With PBEsol, we obtain for CdHg₂Se₃ (space group No. 156) a lattice constant a of 4.336 Å, a lattice constant c of 10.60 Å, a density of 7.221 g/cm³, a mean distance to the nearest neighbour of 2.651 Å and a shortest distance between two atoms of 2.644 Å.
With r²SCAN, we obtain for Mg₇S₆Se (space group No. 44) a lattice constant a of 4.026 Å, a lattice constant b of 28.20 Å and a lattice constant c of 5.686 Å.
With PBE, we obtain for Ga on a lattice site in gray antimony (Sb) (1 in 32) a lattice constant a of 4.338 Å, a lattice constant c of 11.58 Å, a mean distance from the doped site to its 3 nearest neighbours of 2.796 Å and a change in volume per atom of -1.525 %.
Calculations on GeSi3 (space group R3m) with PBEsol yield a lattice constant a of 3.888 Å and a lattice constant c of 19.04 Å.
With PBEsol, we obtain for CoNiSi₄ (space group No. 141) a lattice constant a of 5.330 Å, a lattice constant c of 10.68 Å, a density of 5.035 g/cm³, a mean distance to the nearest neighbour of 2.302 Å and a shortest distance between two atoms of 2.299 Å.
With PBEsol, we obtain for GaP (gallium monophosphide) a lattice constant a of 5.439 Å. Experimentally, GaP (F-43m) has a = 5.447 Å (zincblende, 300 K).
Calculations on CHf₃N₃Zr (space group No. 25) with PBEsol yield a lattice constant a of 3.210 Å, a lattice constant b of 4.526 Å and a lattice constant c of 6.429 Å.
With r²SCAN, we obtain for Sn substituting for Sb in SrCuSb (space group P63/mmc) (1 in 8) a lattice constant a of 4.500 Å, a lattice constant c of 8.997 Å, a mean distance from the doped site to its 3 nearest neighbours of 2.582 Å and a change in volume per atom of 0.515 %.
With PBE, we obtain for P at the Si position (site 5 of 5) in GeSi₅Sn₂ (space group No. 160) (1 in 20) a lattice constant a of 4.105 Å, a lattice constant c of 40.16 Å, a mean distance from the doped site to its 4 nearest neighbours of 2.521 Å and a change in volume per atom of 0.074 %.
With r²SCAN, we obtain for AsKSn (space group No. 186) a lattice constant a of 4.138 Å, a lattice constant c of 12.81 Å, a density of 4.067 g/cm³, a mean distance to the nearest neighbour of 2.921 Å and a shortest distance between two atoms of 2.729 Å. Measurements on AsKSn (P63mc) find a = 4.103, c = 12.845 Å.
Calculations on Mo₂Nb (space group No. 69) with PBE yield a lattice constant a of 3.201 Å, a lattice constant b of 4.559 Å, a lattice constant c of 13.54 Å, a density of 9.576 g/cm³, a mean distance to the nearest neighbour of 2.730 Å and a shortest distance between two atoms of 2.702 Å.
Calculations on vanadium at the W position (site 1 of 2) in monoclinic tungstic oxide (space group No. 14) (1 in 8) with PBEsol (remark: doubtful: the cells may differ in a second way, such as a distortion that only some of them made, so their differences needn't come from the stated change) yield a lattice constant a of 7.648 Å, a lattice constant b of 7.453 Å, a lattice constant c of 7.652 Å, a mean distance from the doped site to its 6 nearest neighbours of 1.900 Å and a change in volume per atom of -0.576 %.
With PBEsol, we obtain for Mo₂NbTa₂W (space group No. 35) a lattice constant a of 3.200 Å, a lattice constant b of 4.578 Å, a lattice constant c of 13.42 Å, a density of 14.03 g/cm³, a mean distance to the nearest neighbour of 2.745 Å and a shortest distance between two atoms of 2.739 Å.
Calculations on O at the N position (next to 2 Al and 4 Sc) in AlN₅Sc₄ (space group No. 87) (1 in 15) with PBEsol yield a lattice constant a of 6.916 Å, a lattice constant c of 4.437 Å, a mean distance from the doped site to its 6 nearest neighbours of 2.253 Å and a change in volume per atom of -0.329 %.
With PBE, we obtain for TiO₂ (titanium(IV) oxide) (space group No. 227) a lattice constant a of 8.394 Å.
With PBEsol, we obtain for AlHSe₂ (space group No. 62) a lattice constant a of 14.07 Å, a lattice constant b of 3.627 Å and a lattice constant c of 5.968 Å.
Calculations on Bi at the Sn position in Ge₂SnTe₃ (space group No. 8) (1 in 4) with r²SCAN yield a lattice constant a of 7.802 Å, a lattice constant b of 4.288 Å, a lattice constant c of 10.58 Å, a mean distance from the doped site to its 6 nearest neighbours of 3.206 Å and a change in volume per atom of -0.588 %.
With PBE, we obtain for Mn at the Ti position in C14 Laves phase Fe₂Ti (space group No. 194) (8.33% Mn) (remark: doubtful) a lattice constant a of 4.760 Å, a lattice constant c of 7.751 Å, a mean distance from the doped site to its 16 nearest neighbours of 2.801 Å and a change in volume per atom of -0.321 %.
With PBEsol, we obtain for Hg₂SSe (space group No. 156) a lattice constant a of 4.252 Å, a lattice constant c of 6.963 Å, a density of 7.803 g/cm³, a mean distance to the nearest neighbour of 2.579 Å and a shortest distance between two atoms of 2.551 Å.
With PBEsol, we obtain for Ag at the Zn position in MgO₂Zn (space group No. 31) (under +1% of biaxial strain in the (001) plane ({100} on the underlying tetragonal axes), 1 in 8) a lattice constant a of 3.301 Å, a lattice constant b of 5.527 Å, a lattice constant c of 5.540 Å, a mean distance from the doped site to its 4 nearest neighbours of 2.202 Å and a change in volume per atom of 1.628 %.
With PBE+D3(BJ), we obtain for Bi4Se5Te (space group C2/m) a lattice constant a of 19.29 Å, a lattice constant b of 4.184 Å, a lattice constant c of 7.241 Å, a density of 7.781 g/cm³, a mean distance to the nearest neighbour of 2.919 Å and a β of the conventional cell of 97.22 °.
Calculations on a (0001)-cut slab of SiO₂ (silicon(IV) oxide) (about 9 Å thick) with PBE yield a lattice constant a of 5.023 Å, a lattice constant b of 8.700 Å, a mean distance to the nearest neighbour of 1.599 Å and a height between the outermost atoms of 8.434 Å.
Calculations on CdMg₂O₄Zn (space group No. 25) with r²SCAN yield a lattice constant a of 3.068 Å, a lattice constant b of 4.378 Å and a lattice constant c of 6.225 Å.
With r²SCAN, we obtain for N at the O position (6-fold site) in O₆Sr₂TiZr (space group No. 87) (4.17% N) a lattice constant a of 5.653 Å, a lattice constant c of 8.150 Å, a mean distance from the doped site to its 2 nearest neighbours of 2.057 Å and a change in volume per atom of 0.546 %.